Computed values

crystal & symmetry & system & functional & remark & result & measured \\
\hline
cubic SnTiO$_3$ & - & on the lattice of PbTiO3 & PBEsol & - & computed electronic band gap 1.03 eV & unstrained SnTiO3 (R-3): band gap = 1.82 eV (powder, diffuse reflectance) \\
Dy4VFe3Sn7 & Pmm2 & - & PBE & 4f levels left out & computed E$_{CBM}$ − E$_{VBM}$ over the mesh k-points only (may exceed the true E$_g$, taken as 0 if below 0.1 eV) 0.00 eV & - \\
Ba$_2$AlTaO$_6$ & Fm$\bar{3}$m, No. 225 & - & RPBE & - & volume 13.4 Å3/atom & - \\
Fe6CoPt & P4/mmm & -0.5% biaxial strain in the (001) plane & EAM (force field) & - & E(ε) − E(0) 0.386 meV atom⁻¹; mean in-plane normal stress in the tension-positive convention -1.078 GPa & - \\
Sr2LaRuO6 & R-3 & - & PBE & - & volume 15.1 Å3/atom & - \\
shandite-type Pd$_3$Pb$_2$S$_2$ & - & - & PBEsol & - & formation energy -0.44 eV per atom & - \\
LiCuClBr & P3m1 & - & r2SCAN & without LO-TO splitting & ω$_{max}$(Γ) 368 1/cm & - \\
HfSe$_2$ & P$\bar{3}$m1, No. 164 & at 2 GPa & PBE+D3(BJ) & - & volume 23.1 Å3/atom & - \\
AuZn2 & I4/mmm & +0.75% uniaxial strain along [110] & revPBE & - & computed electronic band gap 0.00 eV & - \\
Gd$_2$O$_2$Se & P$\bar{3}$m1, No. 164 & - & WC & - & magnetic moment 2.80 μB/atom & - \\
InAl$_2$N$_3$ & P6$_3$mc, No. 186 & +3.38% shear strain between [1-100] and [0001] & PBE & - & computed electronic band gap 1.20 eV & - \\
CdZnSn2O6 & R3 & R3 order with 77% unlike pairs & MACE-MPA-0+D3(BJ) (machine-learned potential) & - & volume 12.2 Å3/atom & - \\
Ge4NF4Cl & Cm & - & LDA & doubtful: it relaxed to a cell whose proportions differ from the given one's by over 8% & volume 16.6 Å3/atom & - \\
SrAl$_2$ZrO$_6$ & I$\bar{4}$2m, No. 121 & - & PBE & - & a-axis lattice constant 5.261 angstrom; cell length c 7.540 angstrom; ρ 5.232 g/cm3; mean distance to the closest neighbouring atom 1.996 angstrom & - \\
La3FeAl2O9 & P4/mmm & -3% biaxial strain in the (001) plane & PBEsol & doubtful & magnetic moment 0.16 μB/atom & - \\
rhombohedral BiFeO$_3$ & R3c, No. 161 & - & PBE & not the ground state & ρ 8.360 g/cm3; mean distance to the closest neighbouring atom 2.060 angstrom; a-axis lattice constant 5.570 angstrom; cell length c 13.88 angstrom; shortest interatomic distance involving Bi 2.360 angstrom & density = 8.4 g/cm³, a = 5.578, c = 13.868 Å (rhombohedrally distorted perovskite, hexagonal setting) \\
Ta & Im$\bar{3}$m, No. 229 & - & PBEsol & - & average DOS within approximately ±0.2 eV of the Fermi level 1.299 states/eV per atom; mean carrier speed at the Fermi energy 6.151 10⁵ m/s; Hill shear modulus 70.47 GPa; E$_{VRH}$ 189.8 GPa; elastic stiffness constant C$_{11}$ 281.9 GPa; elastic stiffness constant C$_{12}$ 168.2 GPa & shear modulus = 68.65 GPa, Young's modulus = 190 GPa, C11 = 261 GPa (bcc), C12 = 157 GPa (bcc) \\
Nb$_2$W$_3$ & Fmmm, No. 69 & +1.5% biaxial strain in the (001) plane & PBEsol & - & longest W bond length in the first coordination shell 3.238 angstrom; strain along the (001) plane normal -1.488 % & - \\
CdHgTe2 & P4/mmm & - & r2SCAN & - & volume 28.2 Å3/atom & - \\
cubic SrTiO$_3$ & - & - & HSE06 & - & computed electronic band gap 3.34 eV & band gap = 3.2 eV (298 K) \\
Hf$_2$NS & P4/mmm, No. 123 & - & PET-OMAD-S (machine-learned potential) & - & elastic stiffness constant C$_{44}$ 51.38 GPa; Poisson's ratio ν$_H$ in the Hill approximation 0.294; v$_L$ (polycrystal) 5.088 km/s; isotropic aggregate V$_S$ 2.748 km/s; elastic Debye temperature θ$_D$ 378.3 K & - \\
GeSi3C4 & P3m1 & - & PET-OMat-S+D3(BJ) (machine-learned potential) & - & elastic stiffness constant C$_{44}$ 149.2 GPa & - \\
W$_2$MoO$_9$ & Cmmm, No. 65 & +1% biaxial strain in the (001) plane & PET-OMAD-S (machine-learned potential) & - & volume 15.3 Å3/atom & - \\
NiAs-type CrTe & P63/mmc & -3% biaxial strain in the (0001) plane & SevenNet-0 (machine-learned potential) & - & E(ε) − E(0) 9.025 meV atom⁻¹; mean in-plane normal stress in the tension-positive convention -1.880 GPa & - \\